Computed values

At the r2SCAN level, Hg5Se4Te (No. 119) shows a volume of 30.8 Å³/atom. At the PET-OMat-S+D3(BJ) (machine-learned potential) level, pyrargyrite silver orthothioantimonite (No. 161) (under biaxial strain of -1.2% in the (0001) plane) shows a volume of 21.2 Å³/atom. When unstrained Ag3SbS3 (R3c) is measured, the volume is 21.94 Å³/atom (diffraction). According to PBE+D3(BJ), PbSiAs2 (R3m) has a volume of 28.1 Å³/atom. At the PBEsol level, Sn2Pb6Se3Te5 (No. 38) (under biaxial strain of -1% in the (001) plane) shows a volume of 30.4 Å³/atom. According to PBEsol, cubic cobalt zirconium hexafluoride has a volume of 16.1 Å³/atom. As measured, it has a volume of 15.93 Å³/atom (diffraction). According to PBEsol, La2ScAlO6 (I4/m) (+1% uniaxial strain along [100]) has a volume of 11.9 Å³/atom. According to PBE, Cd2CaBaSi2 (No. 25) has a volume of 27.9 Å³/atom. According to PET-OMat-S (machine-learned potential), Al5As4Sb (R3m) (-0.8% uniaxial strain along [0001]) has a volume of 24.7 Å³/atom.